First-principles data

formula, symmetry, case, theory, remark, result, measured
orthorhombic HfTiN(0 1 0), Cmmm, film 11.2 angstroms in thickness, AM05, -, work function Φ 2.99 eV, -
Si-III(1 1 0), -, "14.1 Å slab, dangling bonds saturated with H", LDA, doubtful: it includes the strain energy of another functional's geometry, surface energy referenced to the bulk and molecular H2 -0.069 J m-2, -
InSb, -, -, PBE, -, volume per atom 36.5 Å³/atom, volume = 33.98 Å³/atom (diffraction)
hexagonal TaC, P6_3mc, "neutral V_Ta defect (site 2 of 2), supercell size: 32 atoms", revTPSS, -, density of states N(E) averaged over approximately E_F ± 0.4 eV 0.375 states/eV per atom, -
YSc2InN4, I-4m2, -, PBEsol, -, directionally averaged hole effective mass (harmonic mean) 0.401 m_0; Voigt–Reuss–Hill shear modulus 126.2 GPa; Young's modulus (Voigt–Reuss–Hill average) 309.9 GPa; C11 340.7 GPa; C12 109.8 GPa, -
orthorhombic Ta2SiGe, Imm2, "neutral Si_i defect, supercell size: 32 atoms", PBE, -, density of states N(E) averaged over approximately E_F ± 0.4 eV 0.454 states/eV per atom, -
beta-LiAl(1 1 0), -, film 9.0 angstroms in thickness, r²SCAN+D3(BJ), -, density of states N(E) averaged over approximately E_F ± 0.2 eV 0.298 states/eV per atom, -
rhombohedral Ti2NbRu4Al, R-3m, "Pb_Al defect, 1 of 4 replaced", MACE-MPA-0 (machine-learned potential), -, energy of substitution 2.97 eV, -